C6H6Br2Cl2CuN4 (C2/c): calculated and measured properties

Volume. Calculations give 13.9 Å³/atom with r2SCAN+rVV10. Experiment gives 14.90 Å³/atom (295 K, diffraction).